Computed values

PBEsol predicts that cubic Ba2 O6 Pb1 Zr1 (space group Fm-3m) (ε_biax = -1.5% in the (111) plane) has a cell volume per atom of 15 Å3/atom. SevenNet-0 (machine-learned potential) gives orthorhombic Ca1 O6 Sr1 Ti2 (space group Pmm2) a cell volume per atom of 12 Å3/atom. PBEsol gives rhombohedral B1 In1 P1 Sb1 (space group R3m) a cell volume per atom of 22 Å3/atom. PBEsol gives forsterite (Mg2SiO4) (space group Pnma) (-1.6% uniaxial strain along [100]) a cell volume per atom of 10 Å3/atom. In the lab, unstrained Mg2SiO4 (Pnma) shows a volume of 10.34 Å³/atom (diffraction). MACE-MPA-0 (machine-learned potential) predicts that rhombohedral O3 Sb1 Tl3 (space group R3m) has a cell volume per atom of 24 Å3/atom. LDA predicts that InB3N4 (space group P-6m2) has a cell volume per atom of 12 Å3/atom. PBE predicts that AuCuSn2 (space group Pmma) has a cell volume per atom of 22 Å3/atom. SevenNet-l3i5 (machine-learned potential) gives KCaZrTaO6 (space group F-43m) (at 8 GPa) a cell volume per atom of 13 Å3/atom. PBE predicts that trigonal Al5 N6 Y1 (space group P3m1) (ε_biax = +3% in the (11-20) plane) has a cell volume per atom of 12 Å3/atom. LAK predicts that B2 YIr (space group Pm-3m) has a cell volume per atom of 21 Å3/atom. As measured, YIr (Pm-3m) has a volume of 19.65 Å³/atom (diffraction). LDA gives tetragonal Ge5 Si4 Sn1 (space group I-4m2) (uniaxially strained by -1% along [110]) a cell volume per atom of 22 Å3/atom. PBEsol gives tetragonal Bi2 Pb1 Te4 (space group I-4m2) a cell volume per atom of 35 Å3/atom. MACE-MPA-0 (machine-learned potential) predicts that rhombohedral Ce1 O1 (space group R3m) (at 6 GPa) (remark: not the ground state; doubtful) has a cell volume per atom of 18 Å3/atom. SevenNet-l3i5 (machine-learned potential) gives orthorhombic Nb1 P2 Ta1 (space group Imm2) (ε_biax = -0.8% in the (001) plane) a cell volume per atom of 16 Å3/atom. PBEsol gives hexagonal B2 Lu1 Ru3 (space group P6/mmm) (ε_biax = -3% in the (0001) plane) a cell volume per atom of 12 Å3/atom. When unstrained B2 Lu1 Ru3 (P6/mmm) is measured, the volume is 12.88 Å³/atom (diffraction). MACE-MPA-0 (machine-learned potential) gives monoclinic Al1 B3 Cr1 (space group Cm) (ε_biax = -2% in the (001) plane) a cell volume per atom of 9 Å3/atom.